Benchmark for Cu(NH3)2Cl2 (Cmcm)

Volume
- measured: 10.67 Å³/atom (diffraction)
- calculated, r²SCAN+rVV10: 10.46 Å³/atom
- calculated, r²SCAN+U+rVV10: 10.47 Å³/atom